DFT results

Crystal	Symmetry	Case	Functional	Remark	Result	experiment
Al₃PAs₂	#119	-	RPBE	-	C13 49.01 GPa; C33 106.9 GPa; C44 53.36 GPa; polycrystalline Poisson's ratio ν (Hill average) 0.246; Vickers hardness (empirical model) 6.346 GPa; polycrystalline P-wave velocity 6.299 km/s	-
Hf₃Si₃N₈	#146	-	DFT (PBEsol)	-	C13 85.79 GPa; C33 373.1 GPa; C44 72.79 GPa; polycrystalline Poisson's ratio ν (Hill average) 0.295; polycrystalline P-wave velocity 5.886 km/s; vt (polycrystal) 3.175 km/s	-
Hf₂N₂S	#194	-	DFT (r2SCAN)	-	C13 103.3 GPa; C33 286.8 GPa; C44 80.54 GPa; polycrystalline Poisson's ratio ν (Hill average) 0.309; polycrystalline P-wave velocity 5.404 km/s; vt (polycrystal) 2.841 km/s	-
Cu₂AgBr₃	#119	-	GFN1-xTB (tight binding)	-	C13 43.03 GPa; C33 55.17 GPa; C44 11.06 GPa	-
Au₂Sr	#191	-	PBE+D3(BJ)	-	C13 34.38 GPa; C33 53.95 GPa; C44 24.41 GPa; polycrystalline Poisson's ratio ν (Hill average) 0.343; polycrystalline P-wave velocity 2.833 km/s; vt (polycrystal) 1.386 km/s	-
AlGaInP₃	#156	cell parameters taken from InGaAlAs₃	DFT (PBEsol)	-	C13 13.87 GPa; C33 110.0 GPa; C44 34.54 GPa; polycrystalline Poisson's ratio ν (Hill average) 0.169; polycrystalline P-wave velocity 5.291 km/s; vt (polycrystal) 3.340 km/s	-
SnIn	#194	-	PBE+D3(BJ)	-	C13 38.50 GPa; C33 61.16 GPa; C44 15.06 GPa; polycrystalline Poisson's ratio ν (Hill average) 0.413; polycrystalline P-wave velocity 2.847 km/s; vt (polycrystal) 1.095 km/s	-
K2Sn2PSb	P3m1	-	rev-vdW-DF2	-	C13 15.24 GPa; C33 34.77 GPa; C44 16.01 GPa; polycrystalline Poisson's ratio ν (Hill average) 0.242; polycrystalline P-wave velocity 3.428 km/s; vt (polycrystal) 2.001 km/s	-
cinnabar-type HgTe	-	-	DFT (PBEsol)	-	C13 26.52 GPa; C33 57.16 GPa; C44 18.73 GPa; polycrystalline Poisson's ratio ν (Hill average) 0.296; polycrystalline P-wave velocity 2.405 km/s; vt (polycrystal) 1.294 km/s	HgTe (F-43m): Poisson's ratio 0.344 (isotropic average of measured elastic constants), longitudinal speed of sound 2.76 km/s (298 K)
SnSiO₄	#113	cell parameters taken from SnGeO₄	DFT (PBEsol)	-	C13 108.5 GPa; C33 407.8 GPa; C44 96.49 GPa; polycrystalline Poisson's ratio ν (Hill average) 0.205; polycrystalline P-wave velocity 7.116 km/s; vt (polycrystal) 4.336 km/s	-
Ge₇SeTe₆	#146	-	DFT (PBEsol)	-	C13 24.19 GPa; C33 48.02 GPa; C44 34.08 GPa; polycrystalline Poisson's ratio ν (Hill average) 0.215; polycrystalline P-wave velocity 3.631 km/s; vt (polycrystal) 2.187 km/s	-
ZnSiN₂	#156	-	DFT (PBE)	-	C13 76.12 GPa; C33 370.3 GPa; C44 63.38 GPa	-
RhW	#123	-	RPBE	-	C13 189.2 GPa; C33 478.9 GPa; C44 183.4 GPa; polycrystalline Poisson's ratio ν (Hill average) 0.278; polycrystalline P-wave velocity 5.563 km/s; vt (polycrystal) 3.086 km/s	-
PtAgSn2	P-3m1	-	DFT (PBE)	-	C13 59.03 GPa; C33 121.7 GPa; C44 33.31 GPa; polycrystalline Poisson's ratio ν (Hill average) 0.368; polycrystalline P-wave velocity 3.304 km/s; vt (polycrystal) 1.512 km/s	-
VNbC2	P4/mmm	-	DFT (PBEsol)	-	C13 126.0 GPa; C33 706.9 GPa; C44 178.1 GPa; polycrystalline Poisson's ratio ν (Hill average) 0.224; polycrystalline P-wave velocity 9.376 km/s; vt (polycrystal) 5.593 km/s	-
Al₄TeSe₂S	#156	cell parameters taken from Ga₄TeSe₂S	PBE+D3(BJ)	-	C13 14.47 GPa; C33 47.32 GPa; C44 12.70 GPa; polycrystalline Poisson's ratio ν (Hill average) 0.249	-
Al₃As₂Sb	#119	-	DFT (PBEsol)	-	C13 49.11 GPa; C33 95.03 GPa; C44 44.58 GPa; polycrystalline Poisson's ratio ν (Hill average) 0.272; Vickers hardness (empirical model) 5.275 GPa; polycrystalline P-wave velocity 5.340 km/s	-
LiNaS₂	#194	-	DFT (PBEsol)	-	C13 15.71 GPa; C33 61.65 GPa; C44 3.02 GPa	-
CuCdO₂	#115	-	DFT (PBEsol)	-	C13 80.64 GPa; C33 112.9 GPa; C44 15.09 GPa; polycrystalline Poisson's ratio ν (Hill average) 0.390; polycrystalline P-wave velocity 4.832 km/s; vt (polycrystal) 2.050 km/s	-
AlYN₂	#115	-	DFT (PBEsol)	-	C13 130.9 GPa; C33 170.6 GPa; C44 35.39 GPa; polycrystalline Poisson's ratio ν (Hill average) 0.380; polycrystalline P-wave velocity 6.763 km/s; vt (polycrystal) 2.972 km/s	-
TiSiC₂	#160	-	DFT (PBE)	-	C13 93.36 GPa; C33 363.5 GPa; C44 31.06 GPa; polycrystalline Poisson's ratio ν (Hill average) 0.326	-
Zn₃MgS₃Te	#156	-	DFT (PBEsol)	-	C13 39.21 GPa; C33 113.5 GPa; C44 21.36 GPa	-
InGa3Se4	P3m1	-	DFT (LDA)	-	C13 18.09 GPa; C33 44.85 GPa; C44 14.67 GPa; polycrystalline Poisson's ratio ν (Hill average) 0.259	-
NiAs-type BiPt	-	-	DFT (PBE)	-	C13 76.64 GPa; C33 195.3 GPa; C44 30.11 GPa; polycrystalline Poisson's ratio ν (Hill average) 0.373; polycrystalline P-wave velocity 3.211 km/s; vt (polycrystal) 1.447 km/s	-
TiZrN₂	#123	-	DFT (PBEsol)	-	C13 123.0 GPa; C33 601.1 GPa; C44 138.3 GPa; polycrystalline Poisson's ratio ν (Hill average) 0.242; polycrystalline P-wave velocity 8.839 km/s; vt (polycrystal) 5.156 km/s	-
In2Ga3P5	R3m	-	DFT (PBEsol)	-	C13 40.03 GPa; C33 155.3 GPa; C44 36.28 GPa	-
B₂NP	#187	-	optB88-vdW	-	C13 2.96 GPa; C33 34.10 GPa; C44 9.33 GPa	-
stishovite (SiO2)	P42/mnm	at 8 GPa	BLYP+D3	-	C13 186.3 GPa; C33 716.3 GPa; C44 245.2 GPa	SiO2 (stishovite (rutile structure), P42/mnm) at ambient pressure: C13 203 GPa (298 K), C33 776 GPa (298 K), C44 252 GPa (298 K)
NbTaC₂	#123	-	DFT (PBEsol)	-	C13 151.0 GPa; C33 704.4 GPa; C44 170.6 GPa; polycrystalline Poisson's ratio ν (Hill average) 0.241; polycrystalline P-wave velocity 7.375 km/s; vt (polycrystal) 4.310 km/s	-
GaAlSb2	P-4m2	-	DFT (PBEsol)	-	C13 39.05 GPa; C33 80.43 GPa; C44 37.82 GPa; polycrystalline Poisson's ratio ν (Hill average) 0.262; Vickers hardness (empirical model) 4.529 GPa; polycrystalline P-wave velocity 4.368 km/s	Al0.5Ga0.5Sb (alloy, F-43m): Knoop hardness 335 kgf/mm² (polycrystal)
GaSc₂N₃	#139	-	DFT (r2SCAN)	-	C13 139.6 GPa; C33 369.7 GPa; C44 164.2 GPa; polycrystalline Poisson's ratio ν (Hill average) 0.217; polycrystalline P-wave velocity 8.892 km/s; vt (polycrystal) 5.347 km/s	-
SnCuO₂	#99	-	DFT (LDA)	doubtful: it relaxed to a cell whose proportions differ from the given one's by over 8%	C13 37.60 GPa; C33 33.32 GPa; C44 11.03 GPa; polycrystalline Poisson's ratio ν (Hill average) 0.305	-